Task: estimate the TM result for V8CdIr7 [Fmmm] (close pair).
Answer: density of states within about 0.4 eV of the Fermi level 0.896 states/eV per atom

Task: estimate the DFT (r2SCAN) result for a (110)-oriented surface of Sr3Cu2In4 [C2/m] (17.2 Å film) (remark: doubtful: the cells may differ in a second way, such as a distortion that only some of them made, so their differences needn't come from the stated change).
Answer: work function 3.19 eV

Q: What does hybrid DFT (HSE06) give for La5Ag3 [P4/mmm]?
A: The density of states within about 0.2 eV of the Fermi level is 0.938 states/eV per atom.

Task: estimate the EAM (force field) result for a (11-20)-oriented surface of CoNiCu2 [R3m] (6.2 Å film).
Answer: surface energy 1.92 J/m2

Task: estimate the DFT (LDA) result for a (001)-oriented surface of CoGaGe [P4/nmm] (10.9 Å film).
Answer: surface energy 1.59 J/m2

Task: estimate the hybrid DFT (HSE06) result for TiIr2In [P4/mmm].
Answer: density of states within about 0.4 eV of the Fermi level 0.276 states/eV per atom

Task: estimate the DFT (r2SCAN) result for TiTe [P4/nmm].
Answer: density of states within about 0.2 eV of the Fermi level 0.637 states/eV per atom and mean Fermi velocity 2.363 10⁵ m/s

Task: estimate the EAM (force field) result for CoPdNi5 [R3m].
Answer: lowest optical phonon at the zone centre (negative if imaginary) 53.23 cm⁻¹

Task: estimate the DFT (r2SCAN) result for the (110) surface of Sc3PtNi2 [P4/mmm] (9.0 Å film).
Answer: calculated band gap 0.00 eV

Task: estimate the hybrid DFT (HSE06) result for a (100)-oriented surface of CaNiRuGe2 [I-4m2] (6.0 Å film).
Answer: density of states within about 0.2 eV of the Fermi level 0.389 states/eV per atom

Q: What does PBEsol+D3 give for the (100) surface of MgLaAgSi2 [I-4m2] (6.4 Å film)?
A: The work function is 3.91 eV.

Task: estimate the vdW-DF-cx result for a Fe substitutional on Co (FeCo) in Rb2RhCo2S4 [Fmmm] (1 in 8).
Answer: net spin moment of the cell 13 μB and largest spin moment on one atom 2.206 μB

Q: What does hybrid DFT (HSE06) give for SrMg5P4 [P-3m1]?
A: The energy of formation is -0.91 eV/atom.

Task: estimate the DFT-PBEsol result for an O substitutional on F (OF) in NiRhF6 [R-3] (4.17% O) (remark: doubtful: the moment doesn't fit the electron count, so bands are partly filled on this k-mesh).
Answer: density of states within about 0.4 eV of the Fermi level 0.690 states/eV per atom, spin polarisation near the Fermi level -32.11 %, net spin moment of the cell 8.722 μB and largest spin moment on one atom 1.733 μB

Task: estimate the HSE12s result for a (11-20)-oriented surface of Hf2WTiC4 [R3m] (4.7 Å film).
Answer: density of states within about 0.2 eV of the Fermi level 0.313 states/eV per atom

Task: estimate the DFT (r2SCAN) result for Ta2Ti3NbW8Cr2 [Pm].
Answer: volume 15.7 Å³/atom

Q: What does DFT-PBEsol give for a Pd substitutional on Sc (PdSc) in B1 ScS (1 in 16) (remark: doubtful)?
A: The substitution energy is 2.27 eV.

Task: estimate the DFT (LDA) result for the (010) surface of BaHOBr [Pnma] (4.3 Å film).
Answer: calculated band gap 4.06 eV

Task: estimate the hybrid DFT (HSE06) result for a S substitutional on Se (SSe) in wurtzite MgSe [P63mc] (6.25% S).
Answer: lattice constant a 4.216 Å, lattice constant c 6.790 Å, mean distance from the doped site to its 4 nearest neighbours 2.475 Å and change in volume per atom -0.945 %

Task: estimate the BEEF-vdW result for ordered Hf0.5Zr0.5Nb2Al4 [P4/mmm].
Answer: volume 17.6 Å³/atom

Task: estimate the hybrid DFT (HSE06) result for Y6InTe5 [C2/m].
Answer: density of states within about 0.4 eV of the Fermi level 0.362 states/eV per atom

Q: What does GAM give for a (110)-oriented surface of RuPt8 [I4/mmm] (11.7 Å film)?
A: The density of states within about 0.2 eV of the Fermi level is 1.887 states/eV per atom.

Task: estimate the hybrid DFT (HSE06) result for a Ga substitutional on Pt (GaPt) in BaPtCu [P-6m2] (1 in 8) (remark: doubtful).
Answer: substitution energy 0.70 eV

Task: estimate the PBEsol+DMFT result for a (110)-oriented surface of Ti3Se4 [C2/m] (10.0 Å film).
Answer: calculated band gap 0.00 eV
Measurements on bulk Ti3Se4 (C2/m) find a band gap of 0 eV (metallic, no gap).

Task: estimate the DFT-PBEsol result for neutral Sc on the Cr site (Sc_Cr) (site 2 of 2) in ScVCr2O6 [R3] (40-atom cell, from the pure elements).
Answer: defect formation energy -3.69 eV

Q: What does DFT-PBEsol give for the (110) surface of Cu2HgSiS2Se2 [Fmm2] (5.6 Å film)?
A: The surface energy is 0.36 J/m2.

Q: What does DFT-PBEsol give for a neutral C monovacancy (VC) (next to 2 Nb and 4 Ta) in Ta5Nb2MoC8 [C2/m] (32-atom cell, from the pure elements)?
A: The defect formation energy is 0.63 eV.

Q: What does vdW-DF3-opt1 give for Cl substituting for C in YRu2Zn2C [P4/mmm] (1 in 4) (remark: doubtful: it includes the strain energy of another functional's geometry)?
A: The substitution energy is 0.67 eV.

Task: estimate the HISS result for Nb3VRh4In2 [Amm2].
Answer: calculated band gap 0.00 eV

Q: What does hybrid DFT (HSE06) give for a (110) film of Cs2In2As2S (about 12 Å thick (on the ordered crystal's own axes), with Tl for the outermost Cs)?
A: The calculated smallest direct gap is 1.978 eV.

Q: What does optB86b-vdW give for MnNi3Se4 [P-43m]?
A: The density of states within about 0.4 eV of the Fermi level is 0.660 states/eV per atom.

Q: What does DFT-PBEsol give for KPrO2 [R-3m]?
A: The volume is 17.0 Å³/atom.
Experimentally, it has a volume of 17.83 Å³/atom (diffraction).